Calculated properties

Task: estimate the DFT (PBEsol) result for Al3 Co2 Mn1 (Cmmm, #65) (remark: not the ground state).
Answer: volume 11.5 Å³/atom

Task: estimate the DFT (r2SCAN) result for Cu2 Ge1 Mg1 Te4 (I4̄, #82) (remark: without LO-TO splitting).
Answer: highest zone-center phonon 262 cm-1

Task: estimate the DFT (LDA) result for F3 Li1 Pb1 (R3m, #160).
Answer: electron effective mass 0.40 m_e

Task: estimate the DFT (PBEsol) result for Ag1 Cu2 Gd3 O6 (C2/m, #12).
Answer: Poisson's ratio (Hill average) 0.383, longitudinal speed of sound in a polycrystal 4.803 km/s, transverse speed of sound in a polycrystal 2.095 km/s and elastic Debye temperature 279.1 K

Q: What does HISS give for C1 Mg1 Ni1 Rh2 (P4/mmm, #123)?
A: The lowest optical phonon at the zone centre (negative if imaginary) is 131.3 cm⁻¹.

Task: estimate the LAK result for Li3 O4 P1 (P4̄3m, #215).
Answer: formation energy -2.43 eV/atom
As measured, Li3 O4 P1 (phase not stated) has a formation enthalpy of -2095.8 kJ/mol (298.15 K).

Task: estimate the DFT (r2SCAN) result for I6 In1 K2 Tl3 (C2, #5).
Answer: density 4.935 g/cm³, mean distance to the nearest neighbour 3.519 Å, lattice constant a 8.634 Å, lattice constant b 15.01 Å, lattice constant c 8.634 Å and β of the conventional cell 109.4 °

Q: What does r2SCAN50 give for Ag1 O1 S1 Y1 (R3̄m, #166)?
A: The calculated smallest direct gap is 4.738 eV.

Q: What does SCAN give for Cu1 W2 (Fmmm, #69)?
A: The calculated band gap is 0.00 eV.

Task: estimate the hybrid DFT (HSE06) result for Hf4 Pt1 Zn1 (Cmmm, #65).
Answer: lowest optical phonon at the zone centre (negative if imaginary) 36.30 cm⁻¹

Q: What does r2SCAN+SOC give for TiRhAu (C2/c)?
A: The density of states within about 0.2 eV of the Fermi level is 0.417 states/eV per atom.

Task: estimate the hybrid DFT (HSE06) result for Ir1 P1 Se1 (Pmn2₁, #31) (on the lattice of IrPTe).
Answer: calculated smallest direct gap 2.115 eV

Q: What does DFT (PBEsol) give for Mg2 Pb1 S4 Sn1 (P2/m, #10)?
A: The transverse speed of sound in a polycrystal is 2.673 km/s and the elastic Debye temperature is 320.4 K.

Task: estimate the SevenNet-l3i5 (machine-learned potential) result for Ba1 Bi1 Mo1 O6 (P312, #149) (remark: without LO-TO splitting).
Answer: highest zone-center phonon 691 cm-1

Q: What does hybrid DFT (HSE06) give for Ca6ZrSe8 (Fm-3m) (-2.25% biaxial strain in the (001) plane)?
A: The density is 4.043 g/cm³, the mean distance to the nearest neighbour is 2.805 Å, the shortest distance from Ca to its first shell of neighbours is 2.883 Å, the longest distance from Ca to its first shell of neighbours is 2.981 Å and the strain normal to the (001) plane is 0.930 %.

Task: estimate the AM05 result for MgLaNi2Bi2 (P-3m1).
Answer: formation energy -0.39 eV/atom

Task: estimate the DFT (PBEsol) result for Se4 Sn7 Te3 (R3m, #160).
Answer: volume 28.3 Å³/atom

Task: estimate the DFT (PBEsol) result for CsCuSe (Cmcm).
Answer: volume 39.8 Å³/atom

Q: What does hybrid DFT (HSE06) give for BaSr3O4 (Pm-3m) (-1% biaxial strain in the (001) plane)?
A: The calculated smallest direct gap is 3.812 eV, the energy relative to the unstrained cell is 2.092 meV/atom and the mean in-plane stress, positive in tension is -1.888 GPa.

Q: What does DFT (PBEsol) give for H2 K1 N1 (P2₁/m, #11)?
A: The volume is 12.8 Å³/atom.
In experiments on H2 K1 N1 (P21/m), the volume is 13.86 Å³/atom (diffraction).

Q: What does DFT (r2SCAN) give for Au2 Li1 Na1 Pb2 Te4 (P2, #3) (-2% uniaxial strain along [100]) (remark: without LO-TO splitting)?
A: The highest zone-center phonon is 215 cm-1.

Task: estimate the rVV10 result for S8 Ta1 V2 W1 (Pmm2, #25) (+2.4% biaxial strain in the (010) plane, other dimensions held).
Answer: lowest optical phonon at the zone centre (negative if imaginary) 20.79 cm⁻¹

Q: What does SCAN give for Cs2GeCl5Br (I4mm)?
A: The formation energy is -1.61 eV/atom.

Q: What does DFT (r2SCAN) give for Mg1 Te1 (F4̄3m, #216)?
A: The mean electronic relative permittivity is 4.957, the long-wavelength refractive index (mean over directions) is 2.226 and the birefringence (extraordinary less ordinary index) is 0.000.